LDA predicts that CGe₄Si₅ (#119) (at 12 GPa) (remark: without LO-TO splitting) has an ω_max(Γ) of 599 cm^-1.
optB88-vdW predicts that STeW (#164) (remark: without LO-TO splitting) has an ω_max(Γ) of 344 cm^-1.
PET-OMat-S (machine-learned potential) gives Rh₇V (#225) (remark: without LO-TO splitting) an ω_max(Γ) of 247 cm^-1.
r²SCAN gives Hf2MoPd (P4/mmm) (remark: without LO-TO splitting) an ω_max(Γ) of 206 cm^-1.
HISS gives Au₂BaP₄ (#70) (-1% biaxial strain in the (010) plane) (remark: without LO-TO splitting) an ω_max(Γ) of 494 cm^-1.
GGA-PBEsol predicts that NbV₃ (#123) (remark: without LO-TO splitting) has an ω_max(Γ) of 269 cm^-1.
GGA-PBEsol gives Cu₂GePY (#107) (remark: without LO-TO splitting) an ω_max(Γ) of 334 cm^-1.
r²SCAN gives Rb2LiAlF6 (P-3m1) (-1% biaxial strain in the (11-20) plane) (remark: without LO-TO splitting) an ω_max(Γ) of 722 cm^-1.
GGA-PBEsol predicts that As₂Cd (#98) (remark: without LO-TO splitting) has an ω_max(Γ) of 253 cm^-1.
GGA-PBEsol gives Br₄Cl₂Cs₂Te (#139) (on the lattice of Rb2TeCl2Br4) (remark: without LO-TO splitting) an ω_max(Γ) of 254 cm^-1.
PET-MAD-S 1.6 (machine-learned potential) predicts that KLiCdO2 (P3m1) (remark: without LO-TO splitting) has an ω_max(Γ) of 506 cm^-1.
HSE06 predicts that L12 TiAl3 (Pm-3m) (+4.5% shear strain between [110] and [001]) (remark: without LO-TO splitting) has an ω_max(Γ) of 371 cm^-1.
SevenNet-0 (machine-learned potential) gives Al₂Co₃Zr (#123) (remark: without LO-TO splitting) an ω_max(Γ) of 336 cm^-1.
r²SCAN predicts that CaIn2S4 (Cccm) (remark: without LO-TO splitting) has an ω_max(Γ) of 375 cm^-1.
Tersoff (force field) predicts that Ge₃Si₇ (#44) (+0.5% uniaxial strain along [010]) (remark: without LO-TO splitting) has an ω_max(Γ) of 522 cm^-1. Measurements on Ge3Si7 (alloy, Fd-3m) find a highest zone-centre phonon of 499 cm⁻¹ (film, Raman).
PET-OMAD-S (machine-learned potential) gives YHfN2 (R-3m) (remark: without LO-TO splitting) an ω_max(Γ) of 558 cm^-1.